DFT results

Zr8GeSi7 (P-1); r²SCAN; formation enthalpy: -1.0 eV per atom
Zr8CO3 (C2/m); GGA-PBEsol; theoretical density: 6.84 g/cc; energy relative to competing phases: 84 meV per atom; electronic density of states at the Fermi level N(E_F): 0.74 per eV per atom
AgZn2AlTe4 (I-42m); r²SCAN; formation enthalpy: -0.5 eV per atom
Hf2Zr2Al3 (P6/mmm); r²SCAN; net spin moment: 0.0 μB/atom
Y16Bi15WO48 (R3); r²SCAN (remark: the magnetic order is undecided); largest atomic magnetic moment: 1.39 μB; magnetic polarization J: 0.03 T; energy gain of the FM state over the most stable alternative spin configuration: 0.0 meV per magnetic atom
6H-perovskite Ba3MgSb2O9; a hybrid's calculation of manganese's light (HSE06 ΔSCF on r2SCAN+U's structure, scaled to measurement); photon energy of Mn(II) emission: 2.152 eV
ZnScGaO4 (P21/m); r²SCAN; G: 62 GPa; modulus of elasticity in tension: 165 GPa
MnCoGa (I4mm), neutral Co vacancy; r²SCAN; vacancy-induced change in total magnetic moment: -1 μB
V2O3(SeO4)2 (C2/c); HSE; formation enthalpy: -1.3 eV per atom
Hf2NiAsP (P63/mmc); r²SCAN; G: 85 GPa; modulus of elasticity in tension: 219 GPa
Ni13In9 (C2/m); GGA-PBEsol; bulk modulus K: 145 GPa
In4Sn3O12 (P-1), Mg(In) center; r2SCAN, against HSE06's band edges; E_C − E_D: 1.47 eV; acceptor energy level E_A measured from the top of the valence band: 1.29 eV; energy separation between the deepest defect level and the nearest band edge: 1.29 eV
TaBO4 (I41/amd); r²SCAN; formation enthalpy: -2.9 eV per atom
Ag2Ga2Te3S (C2); r2SCAN+rVV10; theoretical density: 5.79 g/cc; energy relative to competing phases: 20 meV per atom; E_coh: 3.24 eV per atom
TiPtAl (P63/mmc); GGA-PBEsol; net spin moment: 0.0 μB/atom
zincblende BeS, C(S) center; r2SCAN, against HSE06's band edges; E_C − E_D: 3.43 eV; acceptor energy level E_A measured from the top of the valence band: 1.27 eV; energy separation between the deepest defect level and the nearest band edge: 1.64 eV
La3AgSiS7 (P63); HSE; calculated smallest direct gap: 2.91 eV; calculated energy gap including spin-orbit interaction: 2.75 eV
chalcopyrite CdSnP2 (102) surface; the study of adsorption in HSE06+D4 (starting from r2SCAN+rVV10's structures); energy of adsorption of CO from the D4-corrected HSE06 hybrid functional: -1.07 eV
CsGaTe2 (I-42d), without spin polarization; r²SCAN; bulk modulus K: 20 GPa
Ba2SrO3 (Immm); r2SCAN0; formation enthalpy: -2.8 eV per atom
Ge3N4 (P31c); r²SCAN; formation enthalpy: -0.2 eV per atom [experiment: Ge3N4 (phase not stated): formation enthalpy = -15.1 kcal/mol, or -0.0935 eV/atom (298 K)]
CuMg2InSe4 (I-42m); HSE; calculated smallest direct gap: 1.90 eV
V2C (P-3m1); GGA-PBEsol; formation enthalpy: -0.5 eV per atom [experiment: V2C (phase not stated): formation enthalpy = -147.5 kJ/mol (298 K)]
CaRhO3 (001) surface (Cmcm); r²SCAN; r2SCAN-calculated hydrogen adsorption energy ΔE_H: -1.57 eV; energy of adsorption of CH3 (r²SCAN meta-GGA): -0.46 eV; r2SCAN adsorption energy of H relative to that of CH3: -1.11 eV
MnGa4 (Im-3m); r2SCAN+rVV10; surface energy of the most stable facet and termination: 1.14 J/m2
CaGd2Te4 (P2/m); r2SCAN+rVV10; formation enthalpy: -1.7 eV per atom
MoAlGe (Fdd2); r²SCAN; calculated VBM–CBM gap: 0.0 eV
NaRu2O4 (111) surface (Pnma); r²SCAN; surface energy per unit area: 1.4 J/m2
pyrochlore Tm2V2O7; r²SCAN; G: 103 GPa; modulus of elasticity in tension: 266 GPa
stannite CuZn2GaSe4; r2SCAN+rVV10; atomic volume: 22 Å^3/atom
CaZr3O (Cmcm); r²SCAN; G: 38 GPa; modulus of elasticity in tension: 96 GPa
Cu3AsSe3S (Cm); r²SCAN; net spin moment: 0.0 μB/atom